First-principles data

| compound | space group | case | measured | method | remark | result |
|---|---|---|---|---|---|---|
| Bi₃AsO₆ | R-3m | - | - | r2SCAN meta-GGA | - | ΔH_f -1.26 eV/atom |
| Li₃FeO₄ | Cmmm | - | - | r2SCAN meta-GGA | - | ΔH_f -1.81 eV/atom |
| MnVSe₂ | Pnnm | - | - | r2SCAN meta-GGA | - | density 5.71 g/cm^3; energy above the convex hull of competing phases 17 meV/atom; cohesive energy per atom 4.22 eV/atom |
| LiCuSi | P6₃/mmc | - | - | r2SCAN meta-GGA | - | magnetic moment per atom 0.00 μB per atom |
| RbSrBi | P6₃/mmc | - | - | HSE06 hybrid DFT | - | calculated bandgap 0.30 eV |
| Cs₂GaH₄I | I-42m | - | - | r2SCAN meta-GGA | - | calculated bandgap 4.49 eV |
| Ag₂HgSiSe₄ | I-42m | - | - | HSE06+D3 | - | magnetic moment per atom 0.00 μB per atom |
| LuHf2N2 | R-3m | - | - | GGA-PBEsol | - | volume 14.3 Å³/atom |
| Zr₂Nb₃Si₄ | P2₁/c | - | - | r2SCAN meta-GGA | - | density 6.34 g/cm^3; energy above the convex hull of competing phases -87 meV/atom; cohesive energy per atom 6.41 eV/atom; DOS at the Fermi level 0.32 per eV per atom |
| RbCd₃PdO₅ | P2/m | - | - | r2SCAN meta-GGA | - | highest magnetic moment on any atom 0.48 μB; net magnetization 0.00 T; min(E_non-FM) − E_FM -19 meV per magnetic atom |
| SbOF | Aem2 | - | - | GGA-PBE | - | ΔH_f -1.74 eV/atom |
| CoRuO4 | I41md | - | - | a test of r2SCAN+U's magnetic order (no splitting calculated) | - | HSE06 mean altermagnetic band splitting 0.000 eV |
| rock-salt potassium chloride | Fm-3m | - | band gap = 8.5 eV (NaCl type) | HSE06 hybrid DFT | - | calculated smallest direct band-gap energy E_g,dir 6.60 eV |
| NdZn₂Ga₂ | I4/mmm | - | - | r2SCAN meta-GGA | 4f moments left out | magnetic moment per atom 0.00 μB per atom |
| Sc₂AlSi | Fm-3m | - | - | GGA-PBE | - | magnetic moment per atom 0.00 μB per atom |
| VRuRhZn | F-43m | - | - | r2SCAN meta-GGA | - | ΔH_f -0.45 eV/atom |
| CsSbSe₂ | C2/c | - | - | r2SCAN+rVV10 | the crystal is unstable | reaction energy for loss of selenium as a solid 0.54 eV/atom |
| BaIn2Te4 | Cccm | temperature: 300 | - | Boltzmann equation in r2SCAN | - | directionally averaged lattice thermal conductivity κ_L at 300 K from the r2SCAN phonon BTE 1.25 W/(m K); lattice thermal conductivity along the least conductive direction at 300 K (BTE, r2SCAN) 0.98 W/(m K); κ_L anisotropy (max/min) at 300 K from the r²SCAN phonon BTE 1.83; average phonon linewidth-to-frequency ratio at 300 K from the Boltzmann transport equation with r2SCAN 1.8 %; fraction of the phonon thermal conductivity carried by interband tunneling at 300 K (r2SCAN BTE) 5 % |
| Co₂FeGa | Pm-3m | - | Co2FeGa (Fm-3m): formation enthalpy = -103.2 kJ/mol (powder, 298 K, high-temperature direct synthesis calorimetry) | GGA-PBE | - | ΔH_f -0.19 eV/atom |
| B2 TiBe | - | - | - | the RPA on formation and cohesion (on PBEsol's orbitals) | - | RPA atomization energy per atom 3.94 eV/atom |
| InGaTe₂ | P6₃mc | - | - | r2SCAN meta-GGA | - | ε_∞ (r2SCAN) 7.95 |
| LiVCl3 | P6322 | - | - | r2SCAN+U+rVV10 | - | density 2.76 g/cm^3; energy above the convex hull of competing phases 34 meV/atom |
| Tm₂CoPa₄O₁₄ | C2/m | - | - | r2SCAN+U | 4f moments left out | highest magnetic moment on any atom 2.72 μB; net magnetization 0.00 T; min(E_non-FM) − E_FM -1 meV per magnetic atom |
| Lu6VSb2 | P-6 | - | - | r2SCAN meta-GGA | - | density 9.55 g/cm^3; energy above the convex hull of competing phases 89 meV/atom; cohesive energy per atom 4.44 eV/atom; DOS at the Fermi level 0.60 per eV per atom |
| LuScCo₆B₄ | P6/mmm | no spin | - | r2SCAN meta-GGA | - | compression modulus 235 GPa |
| CoFeF₆ | P2₁ | - | - | r2SCAN+U | - | ΔH_f -2.34 eV/atom |
| Bi₂Br₃F₃ | C2/m | - | - | GGA-PBE | - | density 5.76 g/cm^3; energy above the convex hull of competing phases 52 meV/atom; cohesive energy per atom 3.13 eV/atom |
| RaZnTe₂ | Cmc2₁ | - | - | r2SCAN meta-GGA | - | volume 36.4 Å³/atom |
| Ti₂FeIr₄Zn | P4/mmm | - | - | r2SCAN meta-GGA | - | density 14.47 g/cm^3; energy above the convex hull of competing phases 53 meV/atom; cohesive energy per atom 6.17 eV/atom; DOS at the Fermi level 0.47 per eV per atom |
| Cs3FeO3 | Amm2 | - | - | r2SCAN+rVV10 | - | density 4.92 g/cm^3; cohesive energy per atom 3.78 eV/atom |
| cubic perovskite strontium metasilicate | - | no spin | SrSiO3 (monoclinic, C2/c): density = 3.65 g/cm³ | GGA-PBE | - | density 5.40 g/cm^3; cohesive energy per atom 5.80 eV/atom |
| W2Te3Se | R3m | compare: mixture | - | GGA-PBEsol | - | V_0 (PBEsol) 24.14 Å³/atom; E_f (PBEsol) -0.202 eV/atom |